First-principles data

Crystal	Symmetry	System	experiment	Functional	Remark	Result
Hf2N5Nb2Zr	I4mm	+1.6% biaxial strain in the (100) plane, other dimensions held	-	PBE	-	average nearest-neighbor distance 2.255 Å; shortest bond length from N to its first coordination sphere 2.233 Å; longest center-to-vertex distance in the N coordination polyhedron 2.395 Å
ordered CuAl0.5Ga0.5S2	I-4	-	-	PBEsol	-	CBM effective mass 0.18 m0
MoTaTe4	P-3m1	-	-	rev-vdW-DF2	-	atomic volume 26.1 Å3/atom
AsBGaSb	Pmm2	+3% uniaxial strain along [100]	-	PBE	-	elastic strain energy 6.538 meV/atom; uniaxial stress (tension positive) 3.265 GPa
Al2GaIn3N6	P3m1	+1.5% uniaxial strain along [1-100]	-	PBE0@PBE	-	theoretical energy gap 2.00 eV
AlN2P	R3m	-	-	LDA	-	directionally averaged hole effective mass (harmonic mean) 0.459 m0
Ga2B2N3P	Pmm2	at 2 GPa	-	LDA	doubtful	directionally averaged hole effective mass (harmonic mean) 1.130 m0
Cl5O4Re2	P1	+1.5% biaxial strain in the (001) plane	unstrained Cl5O4Re2 (P1): volume 22.82 Å³/atom (diffraction)	r²SCAN+rVV10	-	atomic volume 21.7 Å3/atom
AsLa	P6_3/mmc	started as wurtzite	-	HSE06	doubtful: the step to a band edge, which was taken from another method's bands, may not hold here	theoretical energy gap 0.40 eV
MnO	P42/mmc	-	-	r²SCAN	not the ground state	magnetic moment 1.87 μB/atom
ordered Sc0.6In0.2Ga0.2N	Cm	+2.4% biaxial strain in the (001) plane, other dimensions held	-	PBE	-	theoretical minimum direct band gap 1.458 eV
Co2CuNi	P3m1	-	-	PBEsol	-	magnetic moment 0.97 μB/atom
SrY2Si2	P4mm	-2% uniaxial strain along [001]	-	SevenNet-0 (machine-learned potential)	doubtful: it relaxed to a cell whose proportions differ from the given one's by over 8%	elastic strain energy 1.400 meV/atom; uniaxial stress (tension positive) -0.585 GPa
ordered Hf0.5Zr0.5GeO4	I-4	-	-	PBE	doubtful	directionally averaged hole effective mass (harmonic mean) 1.471 m0
monoclinic O2Zr	P2_1/c	-	smallest direct gap 5.3 eV (monoclinic, electron energy loss spectroscopy)	HSE06	-	theoretical minimum direct band gap 5.270 eV
SnGe5Se2Te4	Cm	-2% uniaxial strain along [001]	-	PBE	-	CBM effective mass 0.22 m0